PBEsol+D3(BJ) predicts that CdHgZn2Te4 (P-42m) has a volume of 29.7 A^3/atom.
GGA-PBEsol predicts that CaAl2Te4 (Cccm) has a volume of 30.4 A^3/atom.
GGA-PBEsol predicts that Ti5Al (P-6m2) (at 10 GPa) has a volume of 15.4 A^3/atom.
GGA-PBEsol predicts that Ni4PtMn (Cmmm) (+0.75% uniaxial strain along [100]) has a volume of 11.6 A^3/atom.
AM05 gives In4CuNi2 (I4/mmm) a volume of 17.3 A^3/atom.
r²SCAN+D3(BJ) predicts that Ga3AlGeSb2Te (Cm) has a volume of 27.4 A^3/atom.
HSE gives TaVPt6 (Cmmm) (+2.4% biaxial strain in the (001) plane) a volume of 15.6 A^3/atom.
GGA-PBEsol gives TaCs3Se2Po2 (Fmm2) a volume of 44.7 A^3/atom.
r²SCAN-L gives Pt5Ag3 (Amm2) a volume of 16.4 A^3/atom.
HSE gives Bi2Ag2RbK3 (Pm) a volume of 37.6 A^3/atom.
r²SCAN gives GaLaTeSe (Pmc2_1) a volume of 27.1 A^3/atom.
r²SCAN predicts that Co4Fe3Ge2 (P-3m1) has a volume of 11.6 A^3/atom.
r²SCAN predicts that Cu4Ru (I4/mmm) has a volume of 12.0 A^3/atom.
GGA-PBEsol gives Pt2YMg2 (I4/mmm) a volume of 19.5 A^3/atom.
r²SCAN predicts that LaPdGa5 (P4/mmm) has a volume of 19.9 A^3/atom.
SCAN predicts that ZnMg7 (P-6m2) has a volume of 21.0 A^3/atom.
r²SCAN predicts that Cd3MgS3Se (Cm) has a volume of 25.5 A^3/atom.
GGA-PBEsol gives In2YKI5Cl (P1) a volume of 42.2 A^3/atom.
LDA gives Zn4LaCa (F-43m) a volume of 18.8 A^3/atom.
HSE predicts that WRuCoIr (Pmmm) has a volume of 13.2 A^3/atom.
GFN1-xTB (tight binding) gives In2Ga4As5Sb (P3m1) a volume of 25.6 A^3/atom.
GGA-PBEsol predicts that In2S (R-3m) has a volume of 24.3 A^3/atom.
GGA-PBEsol predicts that Cd2KRbSb2 (P-3m1) has a volume of 34.9 A^3/atom.
r²SCAN predicts that SnBeLi2Se4 (I-4) has a volume of 23.1 A^3/atom.
Experiment gives Cu2O (Pn-3m) at ambient pressure a volume of 12.96 Å³/atom (diffraction). rSCAN predicts that Cu2O (Pn-3m) (at 8 GPa) has a volume of 12.1 A^3/atom.
SG4 predicts that IrBa2O4 (I4/mmm) has a volume of 15.0 A^3/atom.
GGA-PBEsol gives LaLuP2 (R-3m) a volume of 23.4 A^3/atom.
HSE gives CoTlCl3 (P6_3/mmc) a volume of 25.8 A^3/atom.
HISS gives Cu3O (P-31m) a volume of 11.0 A^3/atom.
GGA-PBEsol gives monoclinic Cu2GeS3 (+0.5% biaxial strain in the (010) plane) a volume of 18.0 A^3/atom.
GGA-PBEsol predicts that Al2B3N5 (I-4m2) (-1% biaxial strain in the (100) plane) has a volume of 7.4 A^3/atom.
r²SCAN+rVV10 predicts that CdThNAs (R-3m) (-0.75% uniaxial strain along [11-20]) has a volume of 20.6 A^3/atom.